ScSr2SbO6 (I4/m, no. 87), -0.8% biaxial strain parallel to (110)
functional: DFT (r2SCAN)
mean atomic volume: 12.9 Å^3/atom

Nb (Pm-3n)
functional: HISS
mean atomic volume: 18.4 Å^3/atom
experiment: Nb (Im-3m): volume 18.07 Å³/atom (diffraction)

Al3B3As4Sb2 (P3m1, no. 156)
functional: DFT (PBEsol)
mean atomic volume: 19.7 Å^3/atom

YSrNO (P4/mmm, no. 123)
functional: WC
mean atomic volume: 15.5 Å^3/atom

chalcopyrite SnZnP2, +1.6% uniaxial strain parallel to [001]
functional: hybrid DFT (HSE06)
mean atomic volume: 22.9 Å^3/atom

Ru6Ti2B (Fm-3m, no. 225)
functional: DFT (r2SCAN)
mean atomic volume: 13.4 Å^3/atom

MgTi2O4 (Fd-3m)
functional: PET-OMat-S (machine-learned potential)
mean atomic volume: 11.2 Å^3/atom

ZrTi2Se6 (P-3m1), -3.6% uniaxial strain along [1-100]
functional: r2SCAN+D3(BJ)
mean atomic volume: 22.6 Å^3/atom

LaSc (P4/nmm, no. 129)
functional: revTPSS
mean atomic volume: 29.4 Å^3/atom

ordered InP0.5As0.5 (Pmn21, no. 31)
functional: GFN1-xTB (tight binding)
mean atomic volume: 27.3 Å^3/atom

MgCd5Te6 (R3)
functional: DFT (PBEsol)
mean atomic volume: 34.0 Å^3/atom

GaAl4Sb5 (Cm)
functional: PET-OMat-S+D3(BJ) (machine-learned potential)
mean atomic volume: 29.1 Å^3/atom